crystal & symmetry & system & method & remark & result & measured \\
\hline
CeIrAl$_4$Sn$_2$ & P4/mmm, no. 123 & - & r2SCAN meta-GGA & - & bulk modulus 79 GPa & - \\
Y$_3$TiCo$_8$ & R3m, no. 160 & - & GGA-PBEsol & doubtful: the average over energy may be far from the value at the Fermi level itself, and can even change the other way & average DOS within approximately ±0.4 eV of the Fermi level 1.277 states/eV per atom & - \\
Cu$_3$AsSe$_4$ & Amm2, no. 38 & - & TM & doubtful: it includes the strain energy of another functional's geometry & relative energy vs. I$\bar{4}$2m ordering 52.18 meV atom⁻¹ & - \\
CaYCo$_2$Al & Imm2, no. 44 & - & GGA-PBEsol & - & average DOS within approximately ±0.2 eV of the Fermi level 0.775 states/eV per atom; G$_{VRH}$ 37.44 GPa; VRH-averaged elastic modulus E 98.14 GPa; polycrystalline Poisson's ratio ν (Hill average) 0.311; polycrystalline longitudinal elastic wave velocity v$_l$ 5.204 km/s; transverse acoustic velocity v$_T$ in polycrystalline form 2.727 km/s & - \\
MnFe$_2$Co$_4$Pd$_2$ & P3m1, no. 156 & - & rVV10 & doubtful: it includes the strain energy of another functional's geometry & ΔH$_f$ 0.2 eV atom⁻¹ & - \\
vanadium disulfide & P4$_2$/mnm, no. 136 & shear strain of +2.25% between the [001] and [110] directions & PET-MAD-S 1.6 (machine-learned potential) & - & E$_{strain}$ 2.161 meV atom⁻¹; shearing stress 1.752 GPa & - \\
CoPt & P$\bar{3}$m1, no. 164 & - & GGA-PBEsol & - & ΔH$_f$ 0.0 eV atom⁻¹ & CoPt (P4/mmm): formation enthalpy = -25 kJ/mol (thermochemical compilation) \\
VPd$_3$ & P6$_3$/mmc, no. 194 & biaxially strained by +1.5% in the (0001) plane, cell otherwise fixed & rVV10 & - & average DOS within approximately ±0.2 eV of the Fermi level 0.857 states/eV per atom; spin polarization near the Fermi level 68.49 %; maximum local spin moment 1.128 Bohr magnetons; MAE per atom (> 0 for easy axis) -0.094 meV atom⁻¹; K$_u$ -0.969 MJ/m³; orbital magnetic moment of the most magnetic element 0.002 Bohr magnetons & - \\
La8As4Sb3P & I4/mmm & +4.5% uniaxial strain along [001], other dimensions held & PBE0 & - & calculated E$_g$ 0.4 eV & - \\
Co$_3$Ni & R$\bar{3}$m, no. 166 & - & DFT-LDA & - & ΔH$_f$ 0.0 eV atom⁻¹ & - \\
NaAlS2 & R-3m & on the lattice of AgAlS2 & DD-r2SCANH+SOC & - & calculated E$_g$ 3.3 eV & - \\
Ru4NiSi5 & C2/m & - & SevenNet-l3i5 (machine-learned potential) & - & G$_{VRH}$ 67.34 GPa; VRH-averaged elastic modulus E 187.3 GPa; polycrystalline Poisson's ratio ν (Hill average) 0.391; polycrystalline longitudinal elastic wave velocity v$_l$ 6.865 km/s; transverse acoustic velocity v$_T$ in polycrystalline form 2.907 km/s; Debye temperature derived from elastic moduli 420.8 K & - \\
VNi$_6$Si & P4/mmm, no. 123 & [100] axis strained uniaxially by -1.6% & GGA-PBEsol & - & atomic volume 11 Å³ per atom & - \\
CoAuCuBi3 & P-3m1 & -2.4% biaxial strain in the (11-20) plane & GGA-PBEsol & - & atomic volume 21 Å³ per atom & - \\
Ag$_3$ClI$_2$ & Imm2, no. 44 & - & r2SCAN meta-GGA & - & bulk modulus 30 GPa & - \\
Mg$_2$Co$_{10}$As$_3$P & C2, no. 5 & - & HSE06 hybrid DFT & doubtful: it relaxed to a cell whose proportions differ from the given one's by over 8% & ΔH$_f$ -0.3 eV atom⁻¹ & - \\